C6H18N8O6S2 (P-1): theory against experiment

### Volume
| source | value | notes |
|---|---|---|
| r²SCAN+rVV10 | 8.84 Å³/atom | calculated |
| MACE-MPA-0+D3(BJ) (machine-learned potential) | 9.528 Å³/atom | calculated |
| rVV10 | 9.095 Å³/atom | calculated |
| r²SCAN+D3(BJ) | 8.922 Å³/atom | calculated |
| SevenNet-0+D3(BJ) (machine-learned potential) | 9.175 Å³/atom | calculated |
| HSE06+D3 | 9.099 Å³/atom | calculated |
| lab | 9.19 Å³/atom | 100 K, diffraction |